Simulation summary

formula; symmetry; system; measured; theory; remark; result
rhombohedral Pb2STe; R3m, #160; +1% biaxial strain in the (0001) plane; -; r2SCAN; -; average volume per atom 30.8 Å^3/atom
tetragonal strontium stannate; -; at 3 GPa; SrSnO3 (Pnma) at ambient pressure: volume = 13.13 Å³/atom (diffraction); r2SCAN; -; average volume per atom 13.1 Å^3/atom
alpha-MoB2; P6/mmm; -; MoB2 (phase not stated): Young's modulus = 569 GPa; PBEsol; -; "mean density of states in a window of roughly ±0.2 eV centred on EF 0.485 states/eV per atom; average Fermi velocity 6.483 10⁵ m/s; G_Hill 167.0 GPa; polycrystalline Young's modulus (Hill) 426.8 GPa; single-crystal elastic constant C11 610.5 GPa; single-crystal elastic constant C12 141.0 GPa"
orthorhombic Sn2BiScSr2O9; Cmmm, #65; -; -; OFR2; -; direction-averaged hole mass mh (harmonic mean) 1.363 m₀
Pb2SnS3; Immm; started as Immm; -; SOGGA; -; E_f -0.50 eV atom⁻¹
cubic PbU; Pm-3m, #221; -; -; HSE03; -; magnetic moment per atom 1.85 μB/atom
trigonal CoFe5Mn2; P3m1, #156; -; -; MEAM (force field); -; average volume per atom 11.8 Å^3/atom
C6H4F8N2O6; P-1; -; -; r2SCAN+D3(BJ); -; computed band-gap energy 4.84 eV
tetragonal Zn2Pt2Co2ZrHf; P-4m2, #115; -; -; HSE06; doubtful: it includes the strain energy of another functional's geometry; E_f -0.77 eV atom⁻¹
PbSiGe6; I-4; -2.25% biaxial strain in the (110) plane; -; r2SCAN; -; "mean density of states in a window of roughly ±0.2 eV centred on EF 0.013 states/eV per atom; strain energy per atom 12.46 meV/atom; mean in-plane normal stress in the tension-positive convention -3.559 GPa"
monoclinic Zn2Ni4Sc3; C2/m, #12; on the lattice of Sc3Pd4Zn2; -; r2SCAN; -; "⟨dNN⟩ 2.576 Å; avg. 1NN shell distance (Ni site) 2.926 Å"
tetragonal RbClF; I4/mmm, #139; -; -; TM; -; CBM effective mass 1.50 m₀